When tantalum(V) oxide (space group #59) is calculated with vdW-DF2, the formation energy per atom is -3.21 eV per atom. As measured, Ta2O5 (phase not stated) has a formation enthalpy of -486 kcal/mol (298 K). We ran MACE-MPA-0 (machine-learned potential) on hafnium orthosilicate (space group #26) and found that its formation energy per atom is -3.23 eV per atom. In the lab, HfSiO4 (I41/amd) shows a formation enthalpy of -2050 kJ/mol (powder, 298 K, drop solution calorimetry). We ran PET-OMat-S (machine-learned potential) on WSiC2 (space group #156) and found that its formation energy per atom is 0.22 eV per atom. When Ba3RuMn2O9 (space group R3m) is calculated with DFT (PBEsol), the formation energy per atom is -2.19 eV per atom. We ran DFT (PBE) on Pb2GeS3 (space group #164) and found that its formation energy per atom is -0.42 eV per atom. When aluminum antimonide (space group #194) is calculated with PET-MAD-S 1.6 (machine-learned potential), the formation energy per atom is 0.02 eV per atom. As measured, AlSb (zincblende, F-43m) has a formation enthalpy of -50.2 kJ/mol, or -0.26 eV/atom (300 K). When magnesium zinc oxide (MgZn2O3) (space group #156) (ordered, space group P3m1, 17% unlike pairs) is calculated with MACE-MPA-0+D3(BJ) (machine-learned potential), the formation energy per atom is -2.00 eV per atom. When tungsten niobium sulfide (W3NbS8) (space group #187) is calculated with PBE+D3(BJ), the formation energy per atom is -0.99 eV per atom. When magnesium bismuth telluride (Mg2BiTe2) (space group #194) is calculated with r2SCAN+D3(BJ) (remark: doubtful: it includes the strain energy of another functional's geometry), the formation energy per atom is -0.33 eV per atom. We ran SevenNet-0 (machine-learned potential) on SnCdO2 (space group P4mm) (remark: doubtful: it includes the strain energy of another functional's geometry) and found that its formation energy per atom is -1.05 eV per atom. We ran DFT (PBE) on magnesium zinc oxide (Mg3Zn5O8) (space group #6) (remark: doubtful: it includes the strain energy of another functional's geometry) and found that its formation energy per atom is -2.02 eV per atom. We ran DFT (PBEsol) on CdHgSTe (space group #160) and found that its formation energy per atom is -0.26 eV per atom. When Ga5Al3As2Sb6 (space group #6) is calculated with DFT (PBE) (remark: doubtful: it includes the strain energy of another functional's geometry), the formation energy per atom is -0.18 eV per atom. When Pb3Si3P8 (space group #174) is calculated with DFT (PBEsol), the formation energy per atom is 0.32 eV per atom. When Ta2Nb2CN3 (space group Cm) is calculated with DFT (PBEsol) (remark: doubtful: it includes the strain energy of another functional's geometry), the formation energy per atom is -1.21 eV per atom. When Be2ZnH6 (space group C222) is calculated with DFT (PBEsol), the formation energy per atom is 0.03 eV per atom. We ran r2SCAN meta-GGA on lead germanide (PbGe) (space group #164) and found that its formation energy per atom is 0.22 eV per atom. When GeSi2C2Sn (space group #156) is calculated with DFT-LDA, the formation energy per atom is 0.38 eV per atom. When LaCuSbO (space group #129) is calculated with DFT (PBE), the formation energy per atom is -1.69 eV per atom. We ran r2SCAN+D3(BJ) on GaBNAs (space group #187) and found that its formation energy per atom is 0.06 eV per atom. We ran r2SCAN meta-GGA on potassium orthostannate (space group #215) (remark: doubtful: it includes the strain energy of another functional's geometry) and found that its formation energy per atom is -1.46 eV per atom. When GeBiInTe4 (space group #119) is calculated with r2SCAN+rVV10 (remark: doubtful: it includes the strain energy of another functional's geometry), the formation energy per atom is -0.10 eV per atom. We ran PET-MAD-S 1.6 (machine-learned potential) on PbGe2S3 (space group #164) and found that its formation energy per atom is -0.33 eV per atom. We ran SevenNet-0 (machine-learned potential) on Al6N5As (space group #156) (remark: doubtful: it relaxed to a cell whose proportions differ from the given one's by over 8%) and found that its formation energy per atom is -1.13 eV per atom. We ran PBE+U on manganese lead niobium oxide (Mn2PbNb2O9) (space group #36) and found that its formation energy per atom is -2.38 eV per atom. We ran r2SCAN meta-GGA on Al3C2Si (space group P63/mmc) and found that its formation energy per atom is 0.10 eV per atom. When CdZn5S6 (space group P3m1) is calculated with DFT (PBEsol), the formation energy per atom is -0.77 eV per atom. We ran DFT-LDA on HfZrGe2O8 (space group Cmm2) (remark: doubtful: it includes the strain energy of another functional's geometry) and found that its formation energy per atom is -2.87 eV per atom. When manganese aluminum phosphide (Mn2AlP) (space group #4) is calculated with DFT (PBEsol) (remark: doubtful: it includes the strain energy of another functional's geometry), the formation energy per atom is -0.46 eV per atom. When hafnium titanium nitride (HfTiN2) (space group #187) is calculated with DFT (PBE), the formation energy per atom is -1.63 eV per atom. When Heusler TiRu2Al is calculated with DFT (PBE), the formation energy per atom is -0.74 eV per atom. When copper iron tin oxide (CuFeSn2O6) (space group #146) is calculated with DFT (PBE), the formation energy per atom is -1.20 eV per atom.